formula & symmetry & functional & remark & volume [Å³ per atom] & expt. \\
\hline
InS3Y4 & I4/mmm, no. 139 & MS0 & - & 23.5 & - \\
ordered Hg0.4Zn0.6Se0.4S0.2Te0.4 & Cm, no. 8 & Stillinger-Weber (force field) & - & 26.3 & - \\
Nb2C & Pnnm & GGA-PBEsol & - & 13.7 & - \\
AlCuY & P-62m, no. 189 & GGA-PBEsol & - & 18.6 & - \\
AgAlBaGe2 & I-4m2, no. 119 & GGA-PBEsol & doubtful: it relaxed to a cell whose proportions differ from the given one's by over 8% & 22.1 & - \\
ordered In0.25Al0.75P0.5As0.5 & Cm, no. 8 & PET-MAD-S 1.6 (machine-learned potential) & - & 22.9 & - \\
ZnSiP2 & Fdd2 & PET-OMAD-S (machine-learned potential) & - & 18.7 & - \\
AlO3Sb & R3m, no. 160 & GGA-PBEsol & - & 11.2 & - \\
Pt4Si3Ti & Cmm2, no. 35 & r²SCAN & doubtful: the cells may differ in a second way, such as a distortion that only some of them made, so their differences needn't come from the stated change & 15.0 & - \\
CoPt8 & I4/mmm, no. 139 & MACE-MPA-0 (machine-learned potential) & - & 15.3 & - \\
OSc3Zr & Cm, no. 8 & HSE & - & 19.3 & - \\
Mn2Ni3Cu3 & R32 & GGA-PBEsol & - & 11.6 & - \\
NbS5TeW2 & Cm, no. 8 & rVV10 & - & 20.5 & - \\
MgPb4Se5 & C2/m, no. 12 & MACE-MPA-0 (machine-learned potential) & - & 28.4 & - \\
AuGa3Ti4 & P4/mmm, no. 123 & SCAN+rVV10 & doubtful: the cell may not be fully relaxed & 15.4 & - \\
AgCl6Rb2Rh & P-3m1, no. 164 & r²SCAN & - & 28.2 & - \\
S2Ti & C2/m, no. 12 & r2SCAN+D3(BJ) & - & 19.4 & S2Ti (P-3m1): volume 18.96 Å³/atom (diffraction) \\
TaNi5 & P2/m & EAM (force field) & - & 11.6 & - \\
ordered Ir2Si0.25Ge0.75 & Pm, no. 6 & MACE-MPA-0 (machine-learned potential) & - & 14.2 & - \\
ordered Cd0.5Hg0.5S & P4/mmm, no. 123 & GGA-PBEsol & - & 20.1 & - \\
Ta2Rh3 & Fdd2 & r²SCAN & - & 15.4 & - \\
AgSe3Ta & Cmcm, no. 63 & r²SCAN & - & 21.4 & - \\
ordered Zn0.8Hg0.2Se0.2Te0.8 & Cm, no. 8 & GGA-PBEsol & - & 27.9 & - \\
RbCaCl3 & P4/mbm & GGA-PBEsol & - & 29.3 & - \\
ordered Mg0.4Hg0.6S0.8Se0.2 & I-4m2, no. 119 & GGA-PBEsol & - & 25.0 & - \\
Hf3Sc3Au8 & Amm2 & HSE & - & 19.1 & - \\
ordered CdTe0.5Se0.5 & P-4m2, no. 115 & SevenNet-0 (machine-learned potential) & - & 33.1 & - \\
Rb3NbSe3Te & Cmc21 & PET-OMAD-S+D3(BJ) (machine-learned potential) & - & 33.8 & - \\
CdPb2Se3 & P-3m1, no. 164 & GGA-PBEsol & - & 26.2 & - \\
AgCu7 & I4/mmm, no. 139 & MACE-MPA-0 (machine-learned potential) & - & 12.8 & - \\
AsBiK2Rb4 & P3m1, no. 156 & MACE-MPA-0 (machine-learned potential) & - & 46.5 & - \\
GeSiCSn & Pmm2 & PET-MAD-S 1.6 (machine-learned potential) & - & 18.3 & - \\